| Formula | Space group | System | Functional | Cell volume per atom [Å^3/atom] | measured |
|---|---|---|---|---|---|
| Ba₃Zn₂O₅ (barium zinc oxide) | Pbca | - | r2SCAN | 17 | - |
| GeSb₂O₇ | C2/c | - | r2SCAN+rVV10 | 11 | - |
| MnSnVO6 | P2/c | - | r2SCAN+U+rVV10 | 10 | - |
| AlMo₃O₆ (aluminum molybdenum oxide) | P1̄ | - | r2SCAN | 10 | - |
| CuCoInO₄ (copper cobalt indium oxide) | P2/m | - | r2SCAN+U | 11 | - |
| Sr₂Nb₂O₅ (strontium niobium oxide) | I4/mmm | - | r2SCAN | 14 | - |
| CoGa₆O (cobalt gallium oxide) | P2 | - | r2SCAN | 15 | - |
| GeIr₂O₅ | P1̄ | - | r2SCAN | 11 | - |
| TmTe (thulium telluride) | Fm3̄m | - | r2SCAN | 28 | volume = 27.67 Å³/atom (diffraction) |
| ScGaHfO₅ (scandium gallium hafnium oxide) | P2/m | - | r2SCAN | 13 | - |
| Sc₃Sn₄B (scandium tin boride) | P1 | - | r2SCAN | 21 | - |
| MoGe₃P₅ | P2₁/m | without spin polarization | r2SCAN+rVV10 | 20 | - |
| Bi₂Co₂Ga₂O₉ (bismuth cobalt gallium oxide) | Pbam | without spin polarization | r2SCAN+U+rVV10 | 12 | - |
| ZnO (zinc oxide) | I4̄3m | - | r2SCAN | 15 | ZnO (P63mc): volume = 11.80 Å³/atom (diffraction) |
| TiVO₄(NO₃) | Pcca | - | r2SCAN+rVV10 | 14 | - |
| SiS | Pmna | - | r2SCAN+rVV10 | 22 | - |